Simulation summary

formula  space group  method  computed band-gap energy [eV]  experiment
ordered LiTe0.5S1.5  P21/c, monoclinic  HSE  1.80  optical gap = 1.95 eV (at an unstated temperature, from the optical absorption spectrum)